Simulation summary

| Compound | Symmetry | Case | Method | Remark | Result | lab value |
|---|---|---|---|---|---|---|
| rhombohedral SnSi₃C₄ | R3m | Ge at the Sn position, 1 of 4 replaced | PBE | - | calculated widest DOS gap near the Fermi level EF 0.697 eV; calculated HOMO-LUMO gap 0.697 eV | - |
| In2GaAl3N6 | Cm | O substituting for N (next to 3 Al and 1 In), 1 in 18 | PBEsol | - | calculated widest DOS gap near the Fermi level EF 1.242 eV; calculated HOMO-LUMO gap 0.000 eV | - |
| trigonal InGa₂P₃ | P3m1 | neutral P vacancy defect (next to 1 Ga and 3 In), simulation box of 24 atoms | PBE0 | - | calculated widest DOS gap near the Fermi level EF 0.728 eV; calculated HOMO-LUMO gap 0.000 eV | - |
| orthorhombic Ga₅BAs₆ | Pmm2 | Sb at the As position (site 4 of 4), 1 of 12 replaced | GLLB-SC | - | calculated widest DOS gap near the Fermi level EF 0.540 eV; calculated HOMO-LUMO gap 0.540 eV | - |
| ScGa2AlO6 | R3 | neutral Al-on-Sc antisite, 40-atom cell | B3LYP | - | calculated widest DOS gap near the Fermi level EF 5.975 eV; calculated HOMO-LUMO gap 5.975 eV | - |
| rhombohedral Sc₄O₃S₃ | R32 | neutral Sc self-interstitial, simulation box of 30 atoms | r2SCAN | - | calculated widest DOS gap near the Fermi level EF 1.262 eV; calculated HOMO-LUMO gap 0.000 eV | - |
| trigonal GeSi₅ | P3̄m1 | C at the Ge position, 1 of 6 replaced | TPSS | - | calculated widest DOS gap near the Fermi level EF 0.565 eV; calculated HOMO-LUMO gap 0.565 eV | - |
| beta-Ge₃N₄ | - | - | PBE+D3(BJ) | - | calculated widest DOS gap near the Fermi level EF 1.715 eV; calculated HOMO-LUMO gap 1.715 eV | - |
| MoSSe | P-6m2 | under -0.75% of biaxial strain in the (0001) plane | LDA | - | calculated widest DOS gap near the Fermi level EF 0.852 eV; calculated HOMO-LUMO gap 0.852 eV | MoSSe (Janus 1H monolayer, P3m1): optical gap 1.75 eV (monolayer, 77 K, photoluminescence) |
| wurtzite AlN | - | neutral N self-interstitial, simulation box of 48 atoms | HSE06@PBE | - | calculated widest DOS gap near the Fermi level EF 2.196 eV; calculated HOMO-LUMO gap 2.050 eV; total spin magnetic moment of the cell 1 μ_B; max. atomic spin moment ms 0.207 μ_B | undoped AlN (wurtzite, P63mc): band gap 6.2 eV (298 K) |
| monoclinic MgHfSi₂O₇ | C2 | Al at the Si position, 1 of 6 replaced | r2SCAN | - | calculated widest DOS gap near the Fermi level EF 4.718 eV; calculated HOMO-LUMO gap 0.670 eV | - |
| Zn2InAl3O8 | Cm | neutral O vacancy (site 2 of 8), 28-atom cell | r2SCANh | - | calculated widest DOS gap near the Fermi level EF 2.000 eV; calculated HOMO-LUMO gap 2.000 eV | - |
| trigonal InAlSb₂ | P3m1 | neutral Al on the In site, simulation box of 36 atoms | HSE06@PBE | - | calculated widest DOS gap near the Fermi level EF 1.231 eV; calculated HOMO-LUMO gap 1.231 eV | - |
| MgS | P63mc | - | HSE06@PBE | - | calculated widest DOS gap near the Fermi level EF 4.499 eV; calculated HOMO-LUMO gap 4.499 eV | - |
| hexagonal WMo₃Te₈ | P6̄m2 | - | HSE06 | - | calculated widest DOS gap near the Fermi level EF 1.142 eV; calculated HOMO-LUMO gap 1.142 eV | - |
| orthorhombic SiGe | Imm2 | -1.2% biaxial strain in the (110) plane | LDA | - | calculated widest DOS gap near the Fermi level EF 0.444 eV; calculated HOMO-LUMO gap 0.444 eV | Si0.5Ge0.5 (alloy, amorphous): optical gap 1.43 eV (film, hydrogenated a-Si,Ge:H, about 50 at.% Ge, magnetron sputtered, Tauc plot) |
| trigonal WSSe | P3m1 | - | rev-vdW-DF2 | - | calculated widest DOS gap near the Fermi level EF 0.787 eV; calculated HOMO-LUMO gap 0.787 eV | WSSe (P3m1): optical gap 1.9 eV (film, 1 layer, 0 K, photoluminescence) |
| orthorhombic Na₃AlP₂ | Ibam | Te at the P position, with 25% tellurium | PBEsol | - | calculated widest DOS gap near the Fermi level EF 1.279 eV; calculated HOMO-LUMO gap 0.000 eV | - |
| Mg2ZnO3 | Pmmm | neutral Mg-on-Zn antisite, 48-atom cell | PBEsol | - | calculated widest DOS gap near the Fermi level EF 2.526 eV; calculated HOMO-LUMO gap 2.526 eV | - |
| hexagonal MoSeTe | P6̄m2 | As at the Se position, 1 of 8 replaced | LDA | - | calculated widest DOS gap near the Fermi level EF 0.275 eV; calculated HOMO-LUMO gap 0.000 eV | - |
| tetragonal Li₂PbGeSe₄ | I4̄ | Sn at the Pb position, 1 of 4 replaced | HSE06@PBE | - | calculated widest DOS gap near the Fermi level EF 0.901 eV; calculated HOMO-LUMO gap 0.901 eV | - |
| monoclinic TaNbO₅ | Pm | neutral Nb vacancy defect, simulation box of 28 atoms | LDA | doubtful: the moment doesn't fit the electron count, so bands are partly filled on this k-mesh | calculated widest DOS gap near the Fermi level EF 1.643 eV; calculated HOMO-LUMO gap 0.000 eV | - |
| monoclinic In₂Al₃As₅ | C2 | Ga at the Al position (site 1 of 2), 1 of 9 replaced | HSE06@PBE | - | calculated widest DOS gap near the Fermi level EF 1.347 eV; calculated HOMO-LUMO gap 1.347 eV | - |
| Al2AsSb | R3m | - | PBEsol | - | calculated widest DOS gap near the Fermi level EF 0.410 eV; calculated HOMO-LUMO gap 0.410 eV | - |